Simulation summary

Ti2WO7 (P2/c); r²SCAN+rVV10; volume 10.9 A^3/atom
NiCu2GeP4 (Pmn21); r²SCAN+rVV10; volume 15.2 A^3/atom
CsPbVSe4 (P-1); r²SCAN+rVV10; volume 32.4 A^3/atom
Ru2O6S (#14); r²SCAN+U; volume 10.9 A^3/atom
RuAg4O5 (#2); r2SCAN meta-GGA; volume 13.5 A^3/atom
NbHf2Co2N5 (#11); r2SCAN meta-GGA; volume 10.8 A^3/atom
Au2O3 (P21/m), no spin; r2SCAN meta-GGA; volume 13.9 A^3/atom [experimental value: Au2O3 (Fdd2): volume = 12.95 Å³/atom (diffraction)]
MoAuN (#156); r2SCAN meta-GGA; volume 12.5 A^3/atom
VAl3O7 (#5); r2SCAN meta-GGA; volume 9.7 A^3/atom
RuCrO5 (#2); r²SCAN+rVV10; volume 11.8 A^3/atom
MgY2O4 (#194); r2SCAN meta-GGA; volume 13.0 A^3/atom
IrRuTiO6 (#102); r²SCAN+U; volume 10.6 A^3/atom
Bi2NiSiS6 (P-1); r²SCAN+rVV10; volume 22.7 A^3/atom
ordered Sn0.375Ge0.625 (#39); r2SCAN meta-GGA; volume 27.2 A^3/atom
Al2NiLiO4 (#12); r²SCAN+U; volume 8.9 A^3/atom
AlNiBeO4 (#14); HSE06 hybrid DFT; volume 8.3 A^3/atom
VTi2TeSe4 (#2); r²SCAN+rVV10; volume 21.6 A^3/atom
VTiLaO6 (#2); r2SCAN meta-GGA; volume 13.6 A^3/atom
Ag3Ru2As5 (#62); r²SCAN+rVV10; volume 18.0 A^3/atom
Zn5N3 (#164); r2SCAN meta-GGA; volume 13.1 A^3/atom
CoGe2 (Fm-3m); r2SCAN meta-GGA; volume 14.6 A^3/atom
Co2Sr3O5Cl2 (#44); r²SCAN+U+rVV10; volume 15.0 A^3/atom [experimental value: Co2Sr3O5Cl2 (I4/mmm): volume = 15.06 Å³/atom (diffraction)]
WZrBaN4 (#11); r2SCAN meta-GGA; volume 17.4 A^3/atom
Hg2GeBi4 (I4/mmm); r²SCAN+rVV10; volume 29.2 A^3/atom
Au3CuNbAs3 (#12); r²SCAN+rVV10; volume 17.6 A^3/atom
CdCuO2 (#67); r²SCAN+U; volume 11.8 A^3/atom
In5C3 (#28); r2SCAN meta-GGA; volume 20.3 A^3/atom
B2 RuGa (Pm-3m); r²SCAN+rVV10; volume 13.4 A^3/atom [experimental value: volume = 13.64 Å³/atom (diffraction)]
Ti2PtO6 (#58); r2SCAN meta-GGA; volume 10.6 A^3/atom
AlBeB (#216); r2SCAN meta-GGA; volume 10.1 A^3/atom
MnYTe3 (#12); r²SCAN+rVV10; volume 28.2 A^3/atom
FeNbB (#189); r2SCAN meta-GGA; volume 11.1 A^3/atom [experimental value: volume = 11.22 Å³/atom (diffraction)]